According to PET-OMat-S (machine-learned potential), Ni<sub>3</sub>IrY<sub>2</sub> (R-3m, no. 166) has an energy of formation of -0.56 eV per atom.
According to r2SCAN+D3(BJ), Bi<sub>4</sub>Ti (Ibam, no. 72) has a lattice constant a of 7.260 Å, a lattice constant b of 13.40 Å, a lattice constant c of 5.814 Å, a density of 10.38 g/cm³ and a mean distance to the nearest neighbour of 2.943 Å.
At the DFT-PBEsol level, In<sub>3</sub>AuSr<sub>4</sub> (Pmm2, no. 25) (remark: doubtful: it relaxed to a cell whose proportions differ from the given one's by over 8%) shows a bulk modulus of 30 GPa.
At the DFT-r2SCAN level, cubic TiO<sub>2</sub> (Fm-3m, no. 225) shows an energy of formation of -3.10 eV per atom. When TiO2 (phase not stated) is measured, the formation enthalpy is -3.264 eV/atom (298 K).
At the DFT-PBEsol level, Ruddlesden-Popper Sr2SnO4 (I4/mmm) (at 6 GPa) shows a calculated smallest direct gap of 3.584 eV. Experimentally, Sr2SnO4 (Cmce) at ambient pressure has an optical gap of 4.6 eV (roughly, at an unstated temperature, by optical absorption).
At the AM05 level, Mo<sub>4</sub>ZrHfO<sub>16</sub> (C2, no. 5) shows a mean electron mass of 1.56 electron masses.
According to rev-vdW-DF2, TiTaSnS6 (Cm) (on the lattice of HfTaSnS6) has a density of states within about 0.2 eV of the Fermi level of 0.315 states/eV per atom.
At the PET-OMAD-S (machine-learned potential) level, HgPd<sub>5</sub> (P4/mmm, no. 123) shows a bulk modulus of 174 GPa.
At the DFT-PBEsol level, SnNiAu<sub>2</sub> (P4/mmm, no. 123) shows an energy of formation of -0.01 eV per atom.
According to DFT-HSE06, PdCaPO<sub>6</sub> (P312, no. 149) (-3.6% (0001) biaxial strain) (remark: doubtful: the average over energy may be far from the value at the Fermi level itself, and can even change the other way) has a density of states within about 0.2 eV of the Fermi level of 0.455 states/eV per atom.
According to SevenNet-0 (machine-learned potential), URbF<sub>6</sub> (R-3, no. 148) (remark: without LO-TO splitting) has a top optical phonon of 557 cm⁻¹.
At the DFT-r2SCAN level, Au<sub>2</sub>HgMg<sub>3</sub> (P4/mmm, no. 123) shows a density of 10.02 g/cm³, a mean distance to the nearest neighbour of 2.849 Å, a lattice constant a of 3.294 Å, a lattice constant c of 10.19 Å and a mean distance from the Hg site to its 8 nearest neighbours of 3.004 Å.
According to vdW-DF3-opt2, ZrTaHf (P4/nmm, no. 129) has a density of states within about 0.2 eV of the Fermi level of 1.610 states/eV per atom.
At the DFT-HSE06 level, ZnAg<sub>2</sub>Pt<sub>6</sub> (Fmmm, no. 69) (+3.6% (001) biaxial strain) shows a calculated band gap of 0.00 eV.
At the CHGNet 0.3.0 (machine-learned potential) level, Ti3Co3RuAl (C2221) (+6.75% shear strain between [100] and [010]) shows an energy relative to the unstrained cell of 6.273 meV/atom and a shear stress of 2.351 GPa.
At the DFT-PBEsol level, CoTi<sub>2</sub> (I4/mmm, no. 139) (uniaxially strained by +2.4% along [110]) shows a density of states within about 0.2 eV of the Fermi level of 0.906 states/eV per atom, a mean Fermi velocity of 2.760 10⁵ m/s, a spin polarisation near the Fermi level of 4.26 %, a largest spin moment on one atom of 0.350 μB, an energy relative to the unstrained cell of 4.124 meV/atom and a uniaxial stress, positive in tension of 4.042 GPa.
According to DFT-r2SCAN, AlAgO<sub>2</sub> (R-3m, no. 166) (lattice fixed to that of AgGaO<sub>2</sub>) has a bulk modulus of 117 GPa.
At the DFT-PBEsol level, V<sub>2</sub>TaN<sub>3</sub> (R32, no. 155) shows a bulk modulus of 355 GPa.
At the PBEsol+U level, Cu2ZnSiSe2Te2 (C2) shows a mean electron mass of 0.10 electron masses.
According to DFT-r2SCAN, SnInW<sub>6</sub> (Pm-3, no. 200) (lattice fixed to that of Nb<sub>6</sub>InSn) has a density of states within about 0.2 eV of the Fermi level of 0.597 states/eV per atom.
According to DFT-r2SCAN, PtGeO (Pca2<sub>1</sub>, no. 29) has a shear modulus (Hill average) of 71.93 GPa, a Young's modulus (Hill average) of 188.2 GPa, a Poisson's ratio (Hill average) of 0.308, a longitudinal speed of sound in a polycrystal of 4.804 km/s and a transverse speed of sound in a polycrystal of 2.529 km/s.
According to SevenNet-l3i5 (machine-learned potential), GaYCO (P6<sub>3</sub>mc, no. 186) has an elastic constant C44 of 72.02 GPa, a Poisson's ratio (Hill average) of 0.299, a longitudinal speed of sound in a polycrystal of 6.719 km/s, a transverse speed of sound in a polycrystal of 3.595 km/s and an elastic Debye temperature of 496.7 K.
At the SevenNet-0 (machine-learned potential) level, Ni<sub>3</sub>Zr<sub>5</sub> (P4/mmm, no. 123) shows a volume of 18.3 Å³ per atom.
At the SevenNet-l3i5 (machine-learned potential) level, LuLa<sub>3</sub>Ba<sub>3</sub>O<sub>9</sub> (R3, no. 146) shows a bulk modulus of 89 GPa.
At the MS-PBEl level, wolframite-type MoMnO<sub>4</sub> (-2.25% (001) biaxial strain) shows a largest spin moment on one atom of 4.358 μB, an energy relative to the unstrained cell of 5.948 meV/atom and a mean in-plane stress, positive in tension of -3.924 GPa.
At the MACE-MPA-0 (machine-learned potential) level, FeRu<sub>2</sub>Ti<sub>3</sub> (P4/mmm, no. 123) shows a bulk modulus of 200 GPa.
At the rSCAN level, ScBN<sub>2</sub> (C2/m, no. 12) (uniaxially strained by +2% along [100]) shows a density of states within about 0.2 eV of the Fermi level of 0.076 states/eV per atom.
According to PET-MAD-S 1.6 (machine-learned potential), GaAl<sub>6</sub>ScP<sub>8</sub> (P3m1, no. 156) (remark: without LO-TO splitting) has a top optical phonon of 476 cm⁻¹.
At the DFT-HSE06 level, SnCu<sub>4</sub>Sr (F-43m, no. 216) (remark: doubtful: it includes the strain energy of another functional's geometry) shows an energy of formation of -0.15 eV per atom.
At the DFT-HSE06 level, Nb2MoIr (Fm-3m) shows a density of states within about 0.2 eV of the Fermi level of 0.587 states/eV per atom, a mean Fermi velocity of 4.827 10⁵ m/s, a shear modulus (Hill average) of 115.2 GPa, a Young's modulus (Hill average) of 301.9 GPa, an elastic constant C11 of 433.2 GPa and an elastic constant C12 of 180.0 GPa.
At the HSE03 level, pyrite-type MgSe<sub>2</sub> shows a calculated smallest direct gap of 2.629 eV.
At the DFT (LDA) level, BaHgAsF (P4/nmm) (at 4.5 GPa) shows a volume of 20.3 Å³ per atom.